First-principles data

Q: What does PBE+D3(BJ) give for CdSiS3 (space group P3m1)?
A: The volume is 19.0 A^3/atom.

Task: estimate the PET-OMat-S+D3(BJ) (machine-learned potential) result for Cd2MgHgS2Te2 (space group Cm).
Answer: volume 29.2 A^3/atom

Q: What does SevenNet-0 (machine-learned potential) give for SrPbHfTiO6 (space group I-4)?
A: The volume is 13.2 A^3/atom.

Q: What does PET-OMAD-S (machine-learned potential) give for TaWMo (space group Amm2)?
A: The volume is 16.1 A^3/atom.

Task: estimate the rev-vdW-DF2 result for GeSb2Se2Te2 (space group R3m).
Answer: volume 28.5 A^3/atom

Q: What does MACE-MPA-0 (machine-learned potential) give for Co4GeSi3 (space group Amm2)?
A: The volume is 11.5 A^3/atom.

Q: What does PET-OMat-S (machine-learned potential) give for Ni2Cu5 (space group C2/m)?
A: The volume is 11.4 A^3/atom.

Task: estimate the r2SCAN+D3(BJ) result for NaAuSe (space group P63/mmc).
Answer: volume 22.0 A^3/atom

Task: estimate the r2SCAN+D3(BJ) result for ZnGeCl6 (space group C2).
Answer: volume 22.9 A^3/atom

When BP (F-43m) is measured, the volume is 11.77 Å³/atom (diffraction).
Q: What does DFT-PBEsol give for zinc-blende BP (space group F-43m)?
A: The volume is 11.6 A^3/atom.

Q: What does MACE-MPA-0 (machine-learned potential) give for 2H-SiGe?
A: The volume is 21.9 A^3/atom.

When KNi2In9 (P6/mmm) is measured, the volume is 23.64 Å³/atom (293 K, diffraction).
Task: estimate the r2SCAN+rVV10 result for KNi2In9 (space group P6/mmm).
Answer: volume 23.6 A^3/atom

Task: estimate the PET-OMAD-S (machine-learned potential) result for Au3In2GaSb2 (space group Pmm2).
Answer: volume 23.7 A^3/atom

Measurements on InN (P63mc) find a volume of 15.39 Å³/atom (diffraction).
Task: estimate the PET-OMAD-S+D3(BJ) (machine-learned potential) result for wurtzite InN (space group P63mc).
Answer: volume 15.2 A^3/atom

Q: What does DFT-PBE give for ZrTi4N5 (space group I4/m)?
A: The volume is 10.2 A^3/atom.

Task: estimate the PET-OMat-S (machine-learned potential) result for Sc2AlInN4 (space group Cm).
Answer: volume 11.2 A^3/atom